First-principles data

RbPuTiBr6 (Cc) | r2SCAN+U+rVV10 | site moments (Pu): 4.85 μB | site moments (Ti): 1.60 μB
Nb4SnC2S (P-6m2) | r2SCAN | bulk modulus: 180 GPa
MgCuAl4 (Cmcm) | r2SCAN | plasma frequency: 6.03 eV | rms Fermi velocity: 8.62 ×10⁵ m/s | resistivity times mean free path: 12.6 ×10⁻¹⁶ Ω m² | lowest plasma frequency: 4.88 eV | highest plasma frequency: 6.98 eV | resistivity times mean free path along best axis: 9.99 ×10⁻¹⁶ Ω m²
CsCN5 (P21/c) | r2SCAN | gap slope with pressure: -29.7 meV/GPa | calculated gap slope with log volume: 0.57 eV | calculated least direct gap slope with log volume: 0.52 eV | hydrostatic bulk modulus: 19.3 GPa
YBi (P63/mmc) | r2SCAN+rVV10 | calculated band gap: 0.0 eV [experiment: YBi (Fm-3m): band gap 0 eV (metallic, no gap)]
HfVSi (P4/nmm) | r2SCAN | field gradient Vzz (Hf): -9.60 ×10²¹ V/m² | field gradient's asymmetry (Hf): 0.00 | quadrupole coupling size (Hf): 782 MHz | highest NQR line (Hf): 168 MHz | field gradient Vzz (V): 0.29 ×10²¹ V/m² | field gradient's asymmetry (V): 0.00
CuAs2O6 (C2/c) | r2SCAN | energy above hull: 28 meV/atom | cohesive energy: 4.09 eV/atom | density: 4.48 g/cm³
Hf2CoGa (P21/m) | r2SCAN | mean Bader basin volume (Hf): 15.0 Å³ | mean Bader basin volume (Co): 18.7 Å³ | mean Bader basin volume (Ga): 20.4 Å³